First-principles data

- Y2C electride: SevenNet-l3i5 (machine-learned potential) mean atomic volume 23.1 A^3/atom [experimental value: volume 22.71 Å³/atom (diffraction)]